We ran HSEsol on SrLiFeO3 (space group P2/m, monoclinic) and found that its largest single-site spin moment (m_max) is 2.767 μB. We ran GGA-PBEsol on Co3O4 (cobalt(II,III) oxide) (space group I41/amd, tetragonal) and found that its largest single-site spin moment (m_max) is 2.278 μB. Measurements on Co3O4 (spinel, Fd-3m) find an ordered moment of 3.4 μB (for Co, neutron diffraction). We ran AM05 on Al3VO6 (space group R-3) and found that its largest single-site spin moment (m_max) is 1.775 μB. We ran GGA-PBEsol on RbGdS2(11-20) surface (space group R-3m, rhombohedral) (4.1 Å film) and found that its largest single-site spin moment (m_max) is 6.798 μB. When a (001) slab of Sr2MnO4 (about 12 Å thick, with Ca for the outermost Sr) is calculated with GGA-PBE, the largest single-site spin moment (m_max) is 2.617 μB. We ran GGA-PBE on an isolated sheet of ReAg2Cl6 (space group R-3, rhombohedral) (2 layers) and found that its largest single-site spin moment (m_max) is 2.568 μB. We ran PBEsol+D3 on a neutral Mg vacancy defect (Vac_Mg) in wurtzite magnesium telluride (space group P63mc, hexagonal) (under -0.75% of biaxial strain in the (0001) plane, 36-atom cell) and found that its largest single-site spin moment (m_max) is 0.362 μB. We ran WC on TiMnO3-II and found that its largest single-site spin moment (m_max) is 3.763 μB. In experiments on it, the ordered moment is 3.9 μB (for Mn, at 2 K, by neutron diffraction). When CrSiTe3 (chromium silicon telluride) (space group R-3, rhombohedral) is calculated with PBE+D3(BJ), the largest single-site spin moment (m_max) is 2.973 μB. In the lab, it shows an ordered moment of 2.86 μB (layered rhombohedral, single crystal, for Cr, 2 K, dc magnetization). We ran HSE on an isolated sheet of SnCr2SiSe6 and found that its largest single-site spin moment (m_max) is 3.277 μB. We ran r²SCAN on Sn substituting for In in ScInSi2O7 (space group C2) (1 in 4) (remark: doubtful) and found that its largest single-site spin moment (m_max) is 0.170 μB. We ran HSE on TiIn3O6 (space group R3) and found that its largest single-site spin moment (m_max) is 0.296 μB. When VGeO4(010) surface (space group Cmmm, orthorhombic) (6.4 Å film) is calculated with GGA-PBE, the largest single-site spin moment (m_max) is 1.021 μB. We ran PBE+U on Zn3NiTiSiO8 (space group R3m, rhombohedral) and found that its largest single-site spin moment (m_max) is 1.794 μB. We ran GGA-PBE on Li2MnV3O8 (space group R3, rhombohedral) and found that its largest single-site spin moment (m_max) is 4.135 μB. When NiPtPdAu (space group Cm) is calculated with revPBE, the largest single-site spin moment (m_max) is 0.804 μB. When Mo at the Nb position (Mo_Nb) in PNbS4 (space group I-4, tetragonal) (1 in 8) is calculated with r2SCAN+D3(BJ)-ATM, the largest single-site spin moment (m_max) is 0.553 μB. We ran rev-vdW-DF2 on an isolated sheet of Cr2SOBr2 and found that its largest single-site spin moment (m_max) is 2.995 μB. We ran PBE+D3(BJ) on VPBr (space group P63mc, hexagonal) and found that its largest single-site spin moment (m_max) is 0.316 μB. We ran GGA-PBE on ilmenite-type nickel titanate(0001) surface (13.8 Å film) and found that its largest single-site spin moment (m_max) is 1.517 μB. When CsVBr3 (space group P63/mmc, hexagonal) is calculated with HSE (remark: not the ground state), the largest single-site spin moment (m_max) is 2.553 μB. When it is measured, the ordered moment is 1.87 μB (for V, neutron diffraction). When a neutral C interstitial (C_i) in rutile-type vanadium(II) fluoride (24-atom cell) is calculated with GGA-PBE (remark: doubtful), the largest single-site spin moment (m_max) is 2.668 μB. We ran r²SCAN on alpha-VSO5 and found that its largest single-site spin moment (m_max) is 1.061 μB. When Cd at the In position (Cd_In) in a sheet of ordered In0.5Ga0.5Se (1 in 9) is calculated with r²SCAN, the largest single-site spin moment (m_max) is 0.094 μB. When a neutral W-on-Ni antisite in NiWO4 (space group P2/c) (24-atom cell) is calculated with r2SCAN+rVV10 (remark: not the ground state; doubtful: the result may have an error that comes from the set-up or the analysis), the largest single-site spin moment (m_max) is 1.559 μB. We ran TPSS on an isolated sheet of CrBr3 (chromium tribromide) (space group R-3, rhombohedral) (1 layer) and found that its largest single-site spin moment (m_max) is 2.934 μB. We ran GGA-PBEsol on a neutral N vacancy defect (Vac_N) (site 2 of 8) in ordered Ge1.5Si1.5N4 (space group Pm, monoclinic) (28-atom cell) and found that its largest single-site spin moment (m_max) is 0.324 μB. When BaNiF4 (barium nickel fluoride) (space group Cmc21, orthorhombic) is calculated with GGA-PBE, the largest single-site spin moment (m_max) is 1.760 μB. As measured, it has an ordered moment of 2 μB (for Ni, approximate; moments along b axis). We ran r²SCAN on N at the O position (N_O) (site 1 of 3) in Ta2O5 (tantalum pentoxide) (space group C2/m, monoclinic) (5% N) (remark: doubtful) and found that its largest single-site spin moment (m_max) is 0.553 μB. We ran GGA-PBEsol on a neutral H interstitial in Si2CO6 (space group C2) (36-atom cell) (remark: doubtful) and found that its largest single-site spin moment (m_max) is 0.276 μB. We ran GGA-PBE on FeCoSi2 (space group P21, monoclinic) and found that its largest single-site spin moment (m_max) is 0.676 μB. We ran HSEsol on FeNbS4 (space group P-6m2, hexagonal) and found that its largest single-site spin moment (m_max) is 2.674 μB.